Computed values

We ran r2SCAN meta-GGA on tetragonal ScAu6Zn [P4/mmm] (cell parameters taken from TiAu6Zn) (remark: doubtful: it relaxed to a cell whose proportions differ from the given one's by over 8%) and found that its density of states N(E) averaged over approximately EF ± 0.2 eV is 0.395 states/eV per atom.
We ran DFT-LDA on orthorhombic TaWIrPt5 [Amm2] (remark: doubtful: it includes the strain energy of another functional's geometry) and found that its enthalpy of formation is -0.46 eV per atom.
We ran LAK on tetragonal CsRb2IrO4 [I-4m2] and found that its magnetic moment is 0.25 μB/atom.
In the lab, KYS2 (R-3m) shows a = 4.022, c = 21.884 Å (293 K, diffraction). We ran DFT (PBEsol) on rhombohedral KYS2 [R-3m] and found that its crystallographic density Dx is 3.186 g/cc, its avg. NN distance rNN is 2.841 angstrom, its a-axis lattice constant is 3.995 angstrom, its unit-cell parameter c is 21.74 angstrom and its avg. NN distance at the Y site (6 neighbors) is 2.738 angstrom.
When monoclinic C6H6IP [P21/m] (2 GPa) is calculated with HSE06+D3, the a-axis lattice constant is 7.303 angstrom, the b-axis lattice constant is 6.435 angstrom, the unit-cell parameter c is 6.938 angstrom, the crystallographic density Dx is 2.406 g/cc, the avg. NN distance rNN is 1.245 angstrom and the minimum first-shell coordination distance d_min of P is 1.710 angstrom.
When a 2D sheet of WSnSeS3 is calculated with HSE12s, the density of states N(E) averaged over approximately EF ± 0.2 eV is 0.171 states/eV per atom.
We ran HSE06+D3(BJ) on monoclinic HfNbSe2Te2 [Cm] and found that its computed bandgap is 0.00 eV.
We ran r2SCAN meta-GGA on monoclinic Ca2Au2Cu3 [C2/m] and found that its density of states N(E) averaged over approximately EF ± 0.2 eV is 0.297 states/eV per atom.
We ran MACE-MPA-0 (machine-learned potential) on trigonal Pd2Zn3 [P-3m1] and found that its K0 is 92 GPa.
When orthorhombic Ti2N2O [Cmc21] is calculated with DFT (PBEsol), the a-axis lattice constant is 10.03 angstrom, the b-axis lattice constant is 5.981 angstrom, the unit-cell parameter c is 5.427 angstrom, the crystallographic density Dx is 2.853 g/cc and the avg. NN distance rNN is 1.843 angstrom.
When CdSn2O3 [P4mm] is calculated with rev-vdW-DF2, the average volume per atom is 17.9 Å³ per atom.
We ran HSE06 hybrid DFT on monoclinic SnC2O4 [C2/c] and found that its computed bandgap is 3.73 eV.
We ran HSE06 hybrid DFT on cubic NiPt3Si8 [Pm-3m] (biaxial ε∥ = +2.4%, (110) plane) and found that its computed bandgap is 0.00 eV.
Experimentally, C6H3F3 (C2/c) has a volume of 11.65 Å³/atom (233 K, diffraction). When monoclinic C6H3F3 [C2/c] is calculated with r²SCAN+D3(BJ), the average volume per atom is 10.4 Å³ per atom.
When CsKTeF6 [P312] (+3.6% shear strain between [0001] and [11-20]) is calculated with BEEF-vdW, the median ħω of optical transitions is 8.138 eV, the elastic strain energy is 0.704 meV atom⁻¹ and the shear stress σs is 0.251 GPa.
When orthorhombic NbCo2B4 [Immm] is calculated with PET-OMat-S (machine-learned potential) (remark: without LO-TO splitting), the highest phonon wavenumber at q = 0 (without LO–TO splitting) is 794 cm⁻¹.
When rhombohedral MgLa2SiO6 [R-3] ((0001) biaxial strain, ε∥ = -3.6%, ε⊥ = 0) is calculated with DFT (PBEsol) (remark: doubtful), the directionally averaged hole effective mass (harmonic mean) is 1.717 mₑ.
When hexagonal VZnGa [P63/mmc] (1.5 GPa) is calculated with PBEsol+D3(BJ)-ATM, the magnetic moment is 0.32 μB/atom.
When MgZn2WN4 [I-42m] is calculated with DFT (PBEsol) (remark: doubtful), the directionally averaged hole effective mass (harmonic mean) is 0.881 mₑ.
When hexagonal CaRh3Ge2 [P6/mmm] is calculated with PBEsol+DMFT, the largest lasting magnetic moment of any d shell in the paramagnetic regime is 0.044 Bohr magnetons, the largest instantaneous d-shell moment m_inst is 1.129 Bohr magnetons and the mass enhancement m*/m is 1.077.
We ran r²SCAN+SOC on orthorhombic Rh2GeAs [Pmc21] (remark: doubtful: it includes the strain energy of another functional's geometry) and found that its enthalpy of formation is -0.60 eV per atom.
We ran TASK on Hg3CdS4 [P-43m] and found that its median ħω of optical transitions is 4.804 eV.
When tetragonal AgAlS2 [P42/m] is calculated with HSE06 hybrid DFT, the elastic stiffness coefficient c33 is 55.01 GPa, the elastic stiffness coefficient c44 is 2.13 GPa, the VRH Poisson's ratio is 0.204, the longitudinal wave speed cL in a polycrystal is 2.192 km s⁻¹, the vt (polycrystal) is 1.337 km s⁻¹ and the ΘD (elastic) is 140.7 K.
When PbS (Fm-3m) is measured, the band gap is 0.41 eV (bulk). We ran HSE06 hybrid DFT on PbS [Amm2] and found that its computed bandgap is 0.68 eV.